DFT results

crystal  space group  system  theory  remark  result  experimental value
YZn2  P63/mmc  -  LAK  -  density of states within about 0.4 eV of the Fermi level 0.593 states/eV per atom  -
Sn2Ge5C  R3m  -  DFT-PBEsol  -  energy of formation 0.31 eV per atom  -
CoNiSi4  P4/mmm  (001) biaxial strain, ε = -1.2%  DFT-PBE  -  strain normal to the (001) plane 1.449 %  -
Hf3CoRu2B3  Amm2  (100) biaxial strain, ε = +1%  DFT-PBE  -  calculated band gap 0.00 eV  -
HfZr3C4  Pm-3m  -  DFT-r2SCAN  -  lattice constant a 4.693 Å; density 8.036 g/cm³; mean distance to the nearest neighbour 2.347 Å  -
LaAlGe  P-6m2  on the lattice of LaGaGe  DFT-PBEsol  doubtful  density of states within about 0.2 eV of the Fermi level 0.162 states/eV per atom  -
Pb2SrP2O8  R-3m  on the lattice of Ba2SrP2O8  DFT-HSE06  -  calculated band gap 5.37 eV  -
wolframite InTaO4  P2/c  -  CHGNet 0.3.0 (machine-learned potential)  -  volume 12.5 Å³ per atom  volume 11.98 Å³/atom (diffraction)
wurtzite cadmium(II) telluride  -  initial space group Cmc21  DFT (LDA)  doubtful: it includes the strain energy of another functional's geometry  energy relative to the wurtzite structure 0.03 meV/atom  -
hexagonal La2O2S  P-3m1  -0.75% biaxial strain in the (0001) plane  RPBE  -  volume 20.4 Å³ per atom  unstrained La2O2S (P-3m1): volume 19.70 Å³/atom (diffraction)
MgMnO2  P3m1  -  SevenNet-0 (machine-learned potential)  -  volume 13.2 Å³ per atom  -
Ti2SnO6  C2  (001) biaxial strain, ε = +2%  DFT-r2SCAN  -  energy relative to the unstrained cell 0.278 meV/atom; mean in-plane stress, positive in tension 0.472 GPa  -
Pt8In2P  P4/mmm  -  PET-OMAD-S (machine-learned potential)  -  shear modulus (Hill average) 59.75 GPa; Young's modulus (Hill average) 163.9 GPa; elastic constant C11 276.5 GPa; elastic constant C12 198.1 GPa; elastic constant C13 168.5 GPa; elastic constant C33 290.1 GPa  -
SnSi4C5  R3m  +2.4% biaxial strain in the (10-10) plane, other dimensions held  GFN1-xTB (tight binding)  -  energy relative to the unstrained cell 19.41 meV/atom; mean in-plane stress, positive in tension 10.54 GPa  -
CAsH6F  -  two-dimensional (2D) nanosheet  HSEsol  doubtful  electron affinity 2.17 eV  -
hcp titanium  -  -  DFT-PBEsol  -  lattice constant a 2.896 Å; lattice constant c 4.582 Å; density 4.778 g/cm³; mean distance to the nearest neighbour 2.836 Å  a = 2.95, c = 4.681 Å (α (hcp), XRD), density 4.55 g/cm³ (293 K)
W3AlC2  P63/mmc  -2.4% uniaxial strain along [0001], other dimensions held  DFT-PBEsol  -  density of states within about 0.4 eV of the Fermi level 0.628 states/eV per atom; energy relative to the unstrained cell 9.276 meV/atom; uniaxial stress, positive in tension -10.29 GPa  -
PdPt5GeSi5  Pm  -  AM05  doubtful: it includes the strain energy of another functional's geometry  energy of formation -0.63 eV per atom  -
CdTeMoO6  P-421m  (001) biaxial strain, ε = -1.5%  rev-vdW-DF2  -  mean electron mass 1.56 electron masses  -
cubic perovskite rubidium germanium triiodide  -  -  TPSS  -  volume 41.4 Å³ per atom  volume 43.07 Å³/atom (diffraction)
ZrCoBi  F-43m  -  MACE-MPA-0 (machine-learned potential)  -  energy of formation -0.41 eV per atom  -
TiZrGe2  Cmmm  at 5 GPa  SCAN  -  density of states within about 0.2 eV of the Fermi level 0.421 states/eV per atom; mean Fermi velocity 3.854 10⁵ m/s  -
InAgZr2O6  I-42m  lattice parameters set to InAgTi2O6 values  revTPSS  -  hole mass (harmonic mean over directions) 2.263 m_e  -
In4PAs2Sb  Pmm2  -  GFN1-xTB (tight binding)  without LO-TO splitting  top optical phonon 326 cm⁻¹  -